Computed values

beta-magnesium molybdate by r2SCAN+D4 → unit-cell parameter a 10.260 Å, b 9.243 Å, lattice constant c 7.027 Å, lattice angle β 107.27 °
Nb₃Se₅Cl₇ (P2₁/m, no. 11) by B3LYP (remark: it relaxed far from the starting structure) → unit-cell parameter a 12.745 Å, b 12.789 Å, lattice constant c 11.066 Å, lattice angle β 83.04 °
haydeeite (Cu₃MgO₆H₆Cl₂) by vdW-DF-cx → unit-cell parameter a 6.226 Å, lattice constant c 5.705 Å; vs measured: a = 6.273, c = 5.747 Å (293 K, diffraction)
VCl₃ (vanadium(III) chloride) (R3̄, no. 148) by revPBE (remark: it relaxed far from the starting structure) → unit-cell parameter a 6.341 Å, lattice constant c 23.744 Å; vs measured: a = 6.012 Å (BiI3 type)
Cr₅Ge₃ (I4/mcm, no. 140) by HSE06+D3 → unit-cell parameter a 9.841 Å, lattice constant c 4.895 Å; vs measured: a = 9.427, c = 4.786 Å (D8m)
orthorhombic holmium orthoferrite by HSE06+D3 → unit-cell parameter a 5.542 Å, b 7.528 Å, lattice constant c 5.210 Å; vs measured: a = 5.591, b = 7.602, c = 5.278 Å (diffraction, on the paper's own axes)
trigonal strontium digermanide by r2SCAN meta-GGA → unit-cell parameter a 4.122 Å, lattice constant c 5.169 Å; vs measured: a = 4.104, c = 5.165 Å (diffraction)
CoSb₂O₆ (cobalt antimonate) (P4₂/mnm, no. 136) by AM05 → unit-cell parameter a 4.674 Å, lattice constant c 9.377 Å; vs measured: a = 4.654, c = 9.28 Å (trirutile)